{"formula": "Pb₂Mn₅O₁₂", "sg": "P1̄, no. 2", "xc": "r²SCAN+rVV10", "volume [Å³/atom]": 12.9}
{"formula": "KCuSe", "sg": "Pnma", "xc": "r²SCAN+rVV10", "volume [Å³/atom]": 26.3, "measured": "KCuSe (P63/mmc): volume = 24.06 Å³/atom (diffraction)"}
{"formula": "NaHfTi₂N₄", "sg": "R3m, no. 160", "xc": "DFT (r2SCAN)", "volume [Å³/atom]": 11.1}
{"formula": "Mg3In28CrN32", "sg": "P3m1", "xc": "r²SCANh", "volume [Å³/atom]": 15.0}
{"formula": "Ba₃La₂GeS₄", "sg": "Cm, no. 8", "xc": "DFT (r2SCAN)", "volume [Å³/atom]": 31.2}
{"formula": "La₅Ge₃C", "sg": "P6₃/mcm, no. 193", "xc": "DFT (r2SCAN)", "volume [Å³/atom]": 27.4}
{"formula": "ZnMnSnO₄", "sg": "P4₁22, no. 91", "xc": "DFT (r2SCAN)", "volume [Å³/atom]": 12.0}
{"formula": "CsAsSeS5", "sg": "Pnma", "xc": "r²SCAN+rVV10", "volume [Å³/atom]": 29.2}